Calculated properties

crystal  symmetry  case  experiment  theory  remark  computed band-gap energy [eV]
rock-salt PbTe  -  -  band gap = 0.29 eV (bulk)  HSE03  -  1.08
SnO2  No. 5  -  SnO2 (rutile, P42/mnm): band gap = 3.5 eV  LDA  -  2.28
ZnSnO3  No. 12  +0.8% isotropic strain within the (100) plane  unstrained ZnSnO3 (R-3): optical gap = 3.7 eV (at an unstated temperature, by optical absorption)  PBE0@PBE  -  3.06
CdHgO2  No. 123  -  -  HSE06+SOC  -  0.00
galena (PbS)  No. 225  -  band gap = 0.42 eV (NaCl type)  LDA+SOC  doubtful: the gap is so narrow that the bands may be crossed or inverted  0.14
FePd  No. 221  external pressure of 4.5 GPa  -  LDA  not the ground state  0.00
VTa2CN2  No. 156  -  -  LDA  -  0.00
Ge2S2TeSe  No. 156  -  -  HSE06  -  0.00